Calculated properties

Compound	Space group	measured	Method	Volume per atom [A^3/atom]
K2SrTa2O7	I4/mmm, #139	volume = 14.42 Å³/atom (diffraction)	DFT (PBE)	14.8
BaVO2N	P4mm, #99	-	r2SCAN+rVV10	13.2